First-principles data

* Na2GeO3 (Cmc21): r2SCAN meta-GGA mean atomic volume 13.7 Å^3/atom; vs experiment: volume 13.83 Å³/atom (diffraction)
* lutetium telluride (Lu2Te3) (R-3c, no. 167): optB88-vdW (remark: doubtful: the cell isn't fully relaxed) mean atomic volume 34.2 Å^3/atom
* NbRu (P4/mmm): rSCAN mean atomic volume 15.7 Å^3/atom; vs experiment: volume 15.21 Å³/atom (diffraction)
* Sn2GeSi7 (R3m, no. 160), (0001) biaxial strain, ε = +1.5%: rev-vdW-DF2 mean atomic volume 24.2 Å^3/atom
* manganese indium gallium nitride (Mn6InGaN2) (P4/mmm, no. 123): DFT (PBEsol) mean atomic volume 10.8 Å^3/atom
* HfGeSi2O8 (Immm, no. 71): r2SCAN meta-GGA mean atomic volume 9.4 Å^3/atom
* gamma-GaSe (R3m), +2% biaxial strain in the (0001) plane: PBE+D3(BJ) mean atomic volume 25.1 Å^3/atom; vs experiment: unstrained GaSe (P63/mmc): volume 24.24 Å³/atom (diffraction)
* lithium magnesium zirconium oxide (Li2MgZrO4) (I-4m2, no. 119), uniaxial strain ε = -0.8% along [001]: PET-MAD-S 1.6 (machine-learned potential) mean atomic volume 9.9 Å^3/atom
* RuO2 (P42/mnm): GFN1-xTB (tight binding) mean atomic volume 10.6 Å^3/atom; vs experiment: volume 10.46 Å³/atom (diffraction)
* intermetallic Nb7Ni6 (R-3m, no. 166): DFT (PBE) mean atomic volume 14.5 Å^3/atom
* Zn5SSe3Te (Imm2, no. 44): r2SCAN meta-GGA mean atomic volume 23.2 Å^3/atom
* MgSiN2 (R3m, no. 160): MACE-MPA-0+D3(BJ) (machine-learned potential) mean atomic volume 10.8 Å^3/atom
* calcium manganese oxide (Ca3Mn2O7) (Cmcm, no. 63): MACE-MPA-0+D3(BJ) (machine-learned potential) mean atomic volume 11.4 Å^3/atom; vs experiment: volume 11.21 Å³/atom (diffraction)
* intermetallic MnFe2Ni9 (P4/mmm, no. 123), (001) biaxial strain, ε = -1%: MEAM (force field) mean atomic volume 11.1 Å^3/atom
* TaMoSe2Te2 (P-6m2), +2.4% uniaxial strain along [1-100]: optB88-vdW mean atomic volume 25.2 Å^3/atom
* ZnSiO3 (C2/m), +3% uniaxial strain along [010]: rigid-ion Morse (force field) (remark: doubtful: it relaxed to a cell whose proportions differ from the given one's by over 8%) mean atomic volume 10.8 Å^3/atom; vs experiment: unstrained ZnSiO3 (C2/c): volume 11.05 Å³/atom (diffraction)